compound & space group & system & functional & volume per atom [A^3/atom] & measured \\
\hline
TiTa & Cmmm & - & revPBE & 18.0 & - \\
ScBiO$_{3}$ & Cm & - & SevenNet-l3i5 (machine-learned potential) & 14.4 & ScBiO3 (C2): volume 13.73 Å³/atom (diffraction) \\
Cs2AgAuCl6 & Fm-3m & - & PBEsol & 26.2 & volume 28.53 Å³/atom (diffraction) \\
Li2BiAsF12 & P-1 & +1.6% biaxial strain in the (001) plane & r2SCAN & 12.7 & - \\
Ni2GeSi & Pmc21 & - & PBEsol & 12.5 & - \\
CoAu$_{2}$CuSn$_{4}$ & P2/m & uniaxial strain ε = -0.75% along [001] & PBEsol & 19.5 & - \\
Zn$_{2}$NiO$_{3}$ & P$\bar{3}$m1 & - & PET-OMat-S (machine-learned potential) & 9.9 & - \\
tetragonal BaPbO$_{3}$ & I4/mcm & - & MACE-MPA-0 (machine-learned potential) & 16.4 & BaPbO3 (C2/m): volume 15.47 Å³/atom (diffraction) \\
AsTe & Fm$\bar{3}$m & uniaxial strain ε = +2.4% along [111] & PBE+D3 & 26.1 & - \\
TiTaGe$_{2}$Si$_{2}$ & F222 & - & PBEsol & 14.9 & - \\
Al$_{2}$PAs & P$\bar{4}$m2 & uniaxial strain ε = +2% along [110] & GFN1-xTB (tight binding) & 21.6 & - \\
TiFeO$_{3}$ & R3c & uniaxial strain ε = +0.8% along [0001] & PBE & 10.5 & unstrained TiFeO3 (R-3): volume 10.53 Å³/atom (diffraction) \\
NaAuTe & P63/mmc & - & optB88-vdW & 27.6 & volume 25.54 Å³/atom (diffraction) \\
ZrSi$_{2}$CGe$_{2}$ & P3m1 & - & PET-OMAD-S (machine-learned potential) & 16.2 & - \\
FePtPdNi & Pmmm & -2.4% biaxial strain in the (100) plane & EAM (force field) & 12.8 & - \\
VTe$_{2}$ & Pa$\bar{3}$ & - & PBEsol & 24.3 & VTe2 (C2/m): volume 24.47 Å³/atom (diffraction) \\
o-ZrRuP & - & uniaxial strain ε = -1% along [001] & PBEsol & 14.9 & - \\
Ni$_{20}$B$_{6}$Sn$_{3}$ & Fm$\bar{3}$m & uniaxial strain ε = +3% along [111] & PET-OMat-S (machine-learned potential) & 10.6 & unstrained Ni20B6Sn3 (Fm-3m): volume 10.26 Å³/atom (diffraction) \\
HfZrO$_{4}$ & P$\bar{4}$m2 & (001)-plane biaxial strain: -2% & SevenNet-0+D3(BJ) (machine-learned potential) & 10.9 & - \\
Re$_{2}$WMoTe$_{8}$ & Pm & under an applied pressure of 6 GPa & r²SCAN+rVV10 & 23.2 & - \\
In$_{2}$AsSb & C222 & uniaxial strain ε = -1% along [100] & PET-OMat-S (machine-learned potential) & 25.7 & - \\
layered LiCoO2 & - & +3% [0001] uniaxial strain & PBEsol & 8.1 & unstrained LiCoO2 (R-3m): volume 8.04 Å³/atom (298 K, diffraction) \\
CsCl-type CoTi & - & - & PBE & 13.2 & - \\
In$_{3}$GaP$_{4}$ & R3m & uniaxial strain ε = +1.5% along [0001] & PBEsol & 24.3 & - \\
MnBC & P-6m2 & - & LDA & 7.6 & - \\
LiNiP$_{3}$O$_{9}$ & R3 & - & MACE-MPA-0 (machine-learned potential) & 14.4 & - \\
MnS & I$\bar{4}$m2 & (001)-plane biaxial strain: -2% & PET-OMat-S (machine-learned potential) & 22.3 & unstrained MnS (F-43m): volume 21.95 Å³/atom (diffraction) \\
AgPrH$_{2}$ & P$\bar{3}$m1 & under an applied pressure of 1.5 GPa & rev-vdW-DF2+U & 19.1 & - \\
In2PbP2 & Cmcm & -1.6% uniaxial strain along [100] & PBE & 26.1 & - \\
Pb$_{4}$SSe$_{2}$Te & P3m1 & - & r2SCAN & 37.6 & - \\
cubic Laves phase ThIr$_{2}$ & - & - & LDA & 18.3 & volume 18.73 Å³/atom (diffraction) \\
Cu$_{2}$InGaSe$_{4}$ & I$\bar{4}$2m & uniaxial strain ε = +1.5% along [001] & AM05 & 23.7 & - \\